Q: What does HSE06 give for a Si atom occupying an In lattice site (site 3 of 3) in orthorhombic Al1 Ga3 In4 N8 (space group Cmm2) (on 1 of 8 sublattice sites)?
A: The theoretical maximum gap around the Fermi energy is 1.576 eV and the theoretical gap between the highest occupied and lowest unoccupied levels is 0.000 eV.

Q: What does HSE06 give for the neutral Hf vacancy in monoclinic Ba2 Hf1 Te4 (space group P2_1/m) (28-atom simulation cell)?
A: The theoretical maximum gap around the Fermi energy is 1.030 eV, the theoretical gap between the highest occupied and lowest unoccupied levels is 0.000 eV, the total spin moment ms of the cell is 2 μB and the largest atomic spin magnetic moment is 0.536 μB.

Task: estimate the PBEsol result for a Te atom occupying a S lattice site (site 4 of 4) in trigonal Mg1 S2 Se1 Zn2 (space group P3m1) (on 1 of 16 sublattice sites).
Answer: theoretical maximum gap around the Fermi energy 1.585 eV and theoretical gap between the highest occupied and lowest unoccupied levels 1.585 eV

Task: estimate the DD-PBE0 result for a Pb atom occupying a Zn lattice site in zinc-blende ZnO (6.25% Pb substitution).
Answer: theoretical maximum gap around the Fermi energy 2.717 eV and theoretical gap between the highest occupied and lowest unoccupied levels 2.717 eV
As measured, undoped ZnO (zinc blende, F-43m) has a band gap of 3.27 eV.

Q: What does AK13 give for a neutral Sn vacancy (site 1 of 2) in ScAgSn2Se4 (space group P2/m) (32-atom cell)?
A: The theoretical maximum gap around the Fermi energy is 0.604 eV and the theoretical gap between the highest occupied and lowest unoccupied levels is 0.000 eV.

Task: estimate the SCAN+rVV10 result for wurtzite cadmium sulfide.
Answer: theoretical maximum gap around the Fermi energy 1.508 eV and theoretical gap between the highest occupied and lowest unoccupied levels 1.508 eV
As measured, it has a band gap of 2.5 eV (298 K).

Task: estimate the HSE06 result for an Ag atom occupying a Cu lattice site in chalcopyrite copper gallium telluride (10% Ag substitution).
Answer: theoretical maximum gap around the Fermi energy 1.300 eV and theoretical gap between the highest occupied and lowest unoccupied levels 1.300 eV
Measurements on undoped CuGaTe2 (chalcopyrite, I-42d) find a band gap of 1.23 eV.

Q: What does HSE06 give for trigonal Cd5 S3 Se5 Zn3 (space group P3m1)?
A: The theoretical maximum gap around the Fermi energy is 1.536 eV and the theoretical gap between the highest occupied and lowest unoccupied levels is 1.536 eV.

Q: What does RS-DDH give for Ni substituting for Pt in 1T-PtS2 (space group P-3m1) (1 in 9)?
A: The theoretical maximum gap around the Fermi energy is 0.708 eV and the theoretical gap between the highest occupied and lowest unoccupied levels is 0.708 eV.
When undoped PtS2 (P-3m1) is measured, the band gap is 0.7 eV (powder, quoted from Hulliger).

Task: estimate the RS-DDH result for monoclinic Cl2 H4 O2 Sr1 (space group C2/c).
Answer: theoretical maximum gap around the Fermi energy 8.343 eV and theoretical gap between the highest occupied and lowest unoccupied levels 8.343 eV

Task: estimate the DD-r2SCANH result for I substituting for Cl in TlHClBr (space group Cm) (1 in 8).
Answer: theoretical maximum gap around the Fermi energy 5.732 eV and theoretical gap between the highest occupied and lowest unoccupied levels 5.732 eV

Q: What does r2SCAN give for Ti substituting for Zn in ZnTe (space group P6422) (1 in 12)?
A: The theoretical maximum gap around the Fermi energy is 0.427 eV and the theoretical gap between the highest occupied and lowest unoccupied levels is 0.427 eV.
In experiments on undoped ZnTe (F-43m), the band gap is 2.3 eV (300 K).

Q: What does HSE06 give for Al substituting for Si (site 1 of 4) in Si (space group C2/m) (2.08% Al)?
A: The theoretical maximum gap around the Fermi energy is 0.677 eV and the theoretical gap between the highest occupied and lowest unoccupied levels is 0.000 eV.
When undoped Si (diamond cubic, Fd-3m) is measured, the band gap is 1.12 eV (300 K, absorptance spectroscopy with Tauc analysis).

Task: estimate the HSE06 result for a Sb atom occupying a N lattice site (site 3 of 4) in monoclinic Ga3 N2 P1 (space group Cm) (on 1 of 12 sublattice sites).
Answer: theoretical maximum gap around the Fermi energy 0.748 eV and theoretical gap between the highest occupied and lowest unoccupied levels 0.748 eV

Task: estimate the HISS result for monoclinic F1 Na1 O4 S1 Zn1 (space group C2/c).
Answer: theoretical maximum gap around the Fermi energy 7.907 eV and theoretical gap between the highest occupied and lowest unoccupied levels 7.907 eV

Q: What does RS-DDH give for InGaZnO4 (space group R3m)?
A: The theoretical maximum gap around the Fermi energy is 3.401 eV and the theoretical gap between the highest occupied and lowest unoccupied levels is 3.401 eV.
When InGaZnO4 (phase not stated) is measured, the band gap is 3.4 eV.

Task: estimate the vdW-DF-C09 result for monoclinic Al2 Cu3 Ga1 Se6 (space group C2).
Answer: theoretical maximum gap around the Fermi energy 0.840 eV and theoretical gap between the highest occupied and lowest unoccupied levels 0.840 eV

Q: What does TPSS give for the neutral Cd vacancy in cubic cadmium peroxide (space group Pa-3) (24-atom simulation cell) (remark: doubtful: the moment doesn't fit the electron count, so bands are partly filled on this k-mesh)?
A: The theoretical maximum gap around the Fermi energy is 1.676 eV and the theoretical gap between the highest occupied and lowest unoccupied levels is 0.000 eV.

Q: What does PBEsol0+SOC give for the neutral O vacancy (site 2 of 8) in monoclinic Ca1 O12 Sn4 Sr3 (space group Pm) (40-atom simulation cell)?
A: The theoretical maximum gap around the Fermi energy is 2.445 eV and the theoretical gap between the highest occupied and lowest unoccupied levels is 2.445 eV.

Task: estimate the HSE06+D3(BJ) result for monoclinic Mo2 S5 Se3 Sn2 (space group Cm).
Answer: theoretical maximum gap around the Fermi energy 0.807 eV and theoretical gap between the highest occupied and lowest unoccupied levels 0.807 eV

Task: estimate the GW (G₀W₀@r2SCAN) result for the neutral O vacancy (2-fold site) in trigonal thallium aluminum molybdate (space group P-3m1) (36-atom simulation cell) (remark: doubtful).
Answer: theoretical maximum gap around the Fermi energy 3.634 eV

Task: estimate the HSE06 result for an As atom occupying a Te lattice site (site 3 of 4) in trigonal Cd5 Mg1 Se2 Te4 (space group P3m1) (on 1 of 12 sublattice sites).
Answer: theoretical maximum gap around the Fermi energy 1.155 eV and theoretical gap between the highest occupied and lowest unoccupied levels 0.000 eV

Task: estimate the HSE06 result for a neutral Se self-interstitial in rhombohedral Ag1 La1 Se1 Te1 (space group R-3m) (32-atom simulation cell).
Answer: theoretical maximum gap around the Fermi energy 1.731 eV and theoretical gap between the highest occupied and lowest unoccupied levels 1.731 eV

Task: estimate the PBEsol result for a Ga atom occupying a Si lattice site (site 2 of 2) in monoclinic Ge1 N4 Si2 (space group P2_1/m) (25% Ga substitution).
Answer: theoretical maximum gap around the Fermi energy 3.181 eV and theoretical gap between the highest occupied and lowest unoccupied levels 0.000 eV

Task: estimate the HSE06 result for monoclinic Ge3 Si5 (space group P2/m).
Answer: theoretical maximum gap around the Fermi energy 0.991 eV and theoretical gap between the highest occupied and lowest unoccupied levels 0.991 eV

Task: estimate the DD-RSH-CAM result for a P atom occupying a S lattice site in monoclinic Li1 S1 Se1 Tl1 (space group C2) (on 1 of 10 sublattice sites).
Answer: theoretical maximum gap around the Fermi energy 1.580 eV, theoretical gap between the highest occupied and lowest unoccupied levels 1.580 eV, total spin moment ms of the cell 1 μB and largest atomic spin magnetic moment 0.542 μB

Q: What does HSE06 give for a K atom occupying a Cs lattice site (site 3 of 4) in triclinic Cs2 O2 Pb1 (space group P-1) (on 1 of 16 sublattice sites)?
A: The theoretical maximum gap around the Fermi energy is 2.689 eV and the theoretical gap between the highest occupied and lowest unoccupied levels is 2.689 eV.

Q: What does HSE06 give for a Sc atom occupying a Bi lattice site in hexagonal Bi2 Ge3 O9 (space group P6_3/m) (on 1 of 4 sublattice sites)?
A: The theoretical maximum gap around the Fermi energy is 4.738 eV and the theoretical gap between the highest occupied and lowest unoccupied levels is 4.738 eV.

Q: What does HSE06 give for monoclinic As3 Be2 P1 Sn2 (space group C2)?
A: The theoretical maximum gap around the Fermi energy is 1.396 eV and the theoretical gap between the highest occupied and lowest unoccupied levels is 1.396 eV.

Task: estimate the B3PW91 result for rhombohedral Cu1 Hf1 N1 S1 (space group R-3m).
Answer: theoretical maximum gap around the Fermi energy 2.232 eV and theoretical gap between the highest occupied and lowest unoccupied levels 2.232 eV

Task: estimate the DD-RSH-CAM result for a neutral H interstitial in monoclinic sodium yttrium oxide (space group C2/c) (32-atom simulation cell).
Answer: theoretical maximum gap around the Fermi energy 4.816 eV, theoretical gap between the highest occupied and lowest unoccupied levels 2.235 eV, total spin moment ms of the cell 1 μB and largest atomic spin magnetic moment 0.112 μB

Q: What does r2SCAN0 give for ferroelectric lithium niobate?
A: The theoretical maximum gap around the Fermi energy is 6.259 eV and the theoretical gap between the highest occupied and lowest unoccupied levels is 6.259 eV.
Experiment gives it an optical gap of 3.8 eV (single crystal, onset of fundamental absorption, approximate).